When CsI3Pb (Pnma) is measured, the formation enthalpy is -538.9 kJ/mol (solution calorimetry in DMSO). DFT (LDA) predicts that alpha-CsI3Pb (remark: doubtful: it includes the strain energy of another functional's geometry) has an E_f of -1.24 eV atom⁻¹.
PET-OMat-S (machine-learned potential) predicts that orthorhombic PtSn4 (space group Ccce, #68) (+1% biaxial strain in the (001) plane) has an elastic strain energy of 1.316 meV/atom and a half-trace of the in-plane stress tensor (compression negative) of 0.867 GPa.
PBE+D3(BJ) predicts that monoclinic InTe (space group C2/m, #12) has a polycrystalline shear modulus in the Voigt-Reuss-Hill approximation of 17.36 GPa, an E_VRH of 43.94 GPa and a Poisson's ratio (Voigt–Reuss–Hill average) of 0.265.
PW91 predicts that monoclinic CdHgS3Zn (space group Cm, #8) has a calculated energy band gap of 0.69 eV.
DFT-PBE gives tetragonal ordered Sn0.1Si0.4Ge0.5 (space group I-4m2, #119) (remark: doubtful: the gap is so narrow that the bands may be inverted) an average electron effective mass of 0.23 m_e.
DFT-PBEsol gives tetragonal LiMgSr4 (space group I422, #97) a DOS near E_F (about ±0.2 eV) of 1.123 states/eV per atom.
WC predicts that orthorhombic Ba3O9Ti2Zr (space group Amm2, #38) has a calculated energy band gap of 2.26 eV.
DFT-PBEsol predicts that orthorhombic GeO4Ti (space group Pmn2_1, #31) has a volume per atom of 9.9 Å^3/atom.
DFT-r2SCAN predicts that cubic Cl3HgNa (space group Pm-3m, #221) has a DOS near E_F (about ±0.2 eV) of 0.035 states/eV per atom.
DFT-HSE06 gives monoclinic O9Pb3SnTi2 (space group Cm, #8) (+4.5% shear strain between [001] and [010]) a calculated energy band gap of 3.65 eV.
PBE+D3(BJ) predicts that GeSnS3Se (space group P3m1) has a directional harmonic mean hole mass ⟨1/m_h*⟩⁻¹ of 0.629 m_e.
Experiment gives O3PbZr (Pbam) a volume of 14.27 Å³/atom (100 K, diffraction). MACE-MPA-0 (machine-learned potential) gives orthorhombic O3PbZr (space group Cmcm, #63) a volume per atom of 14.6 Å^3/atom.
PET-OMat-S (machine-learned potential) predicts that orthorhombic CrNiPdPt (space group Cmmm, #65) has an E_f of -0.01 eV atom⁻¹.
In the lab, Ir (Fm-3m) shows a bulk modulus of 341 GPa (fcc, 300 K, neon pressure medium, to 70 GPa, XRD compression). DFT-PBEsol gives fcc Ir an incompressibility of 388 GPa.
DFT-PBEsol predicts that hexagonal HfN2Si (space group P-6m2, #187) has a density of states at the Fermi energy of 0.111 states/eV per atom.
DFT-PBE predicts that hexagonal Co4GaTb (space group P6/mmm, #191) has an a of 8.584 angstrom and a c of 4.007 angstrom.
Measurements on unstrained MgO (Fm-3m) find a static permittivity of 9.65. DFT (LDA) gives cubic MgO (space group Fm-3m, #225) (+1.5% biaxial strain in the (111) plane) an ε_s of 10.5.
DFT-PBEsol gives anatase (O2Ti) (+1% biaxial strain in the (001) plane) an elastic strain energy of 1.976 meV/atom and a half-trace of the in-plane stress tensor (compression negative) of 2.870 GPa.
vdW-DF-cx predicts that rhombohedral AlInO3 (space group R32, #155) (on the lattice of InGaO3) has a calculated minimum direct energy gap of 1.964 eV.
DFT-PBEsol predicts that tetragonal Co7Fe (space group P4/mmm, #123) (-1.5% uniaxial strain along [100]) has a DOS near E_F (about ±0.2 eV) of 1.116 states/eV per atom, a spin polarisation near the Fermi level of -64.05 %, a largest single-site spin moment (m_max) of 2.529 μB, an elastic strain energy of 1.216 meV/atom and a σ (uniaxial, tension positive) of -2.277 GPa.
DFT (LDA) gives CaCdO2 (space group P4/mmm) (remark: without LO-TO splitting) a highest Γ-point phonon frequency of 416 cm^-1.
DFT-PBEsol gives K2NiF4-type MoO4Sr2 (at 12 GPa) a volume per atom of 12.9 Å^3/atom.
HSE06@PBE gives cubic CsF3Pb a calculated energy band gap of 3.65 eV.
DFT-PBE predicts that tetragonal NPY2 (space group P4/mmm, #123) has a calculated density of 4.867 g/cm^3, a mean nearest-neighbour distance of 2.663 angstrom, an a of 3.766 angstrom, a c of 5.359 angstrom and an average Y-site bond length (6 nearest neighbors) of 2.669 angstrom.
DFT-PBE gives trigonal AlBInN3 (space group P3m1, #156) a volume per atom of 10.8 Å^3/atom.
When InP (F-43m) is measured, the electron mass is 0.077 m_e (zincblende, 300 K). GLLB-SC gives zincblende InP (space group F-43m, #216) an average electron effective mass of 0.08 m_e.
DFT-PBEsol gives tetragonal ordered CrSe0.5Te0.5 (space group P4mm, #99) (+2.4% uniaxial strain along [100], other dimensions held) a calculated energy band gap of 0.00 eV.
SevenNet-l3i5 (machine-learned potential) gives AlBN2 (space group P-6m2) (remark: doubtful: it includes the strain energy of another functional's geometry) an E_f of -0.42 eV atom⁻¹.
DFT-PBEsol gives CoAgSi2 (space group Pmn21) (at 3 GPa) a DOS near E_F (about ±0.2 eV) of 0.392 states/eV per atom.
DFT (LDA) predicts that tetragonal Al2CuIr (space group P4/mmm, #123) (remark: doubtful: it includes the strain energy of another functional's geometry) has an E_f of -0.56 eV atom⁻¹.
PET-OMat-S (machine-learned potential) predicts that tetragonal Co2Ni3Si10 (space group I4/mmm, #139) has a polycrystalline shear modulus in the Voigt-Reuss-Hill approximation of 49.91 GPa, an E_VRH of 134.6 GPa, a C11 of 223.0 GPa, a C12 of 97.64 GPa, a C13 of 124.2 GPa and a C33 of 191.6 GPa.
GFN1-xTB (tight binding) gives orthorhombic Co3Ni2Si10 (space group Immm, #71) (+2.4% uniaxial strain along [100]) an elastic strain energy of 2.590 meV/atom and a σ (uniaxial, tension positive) of 2.378 GPa.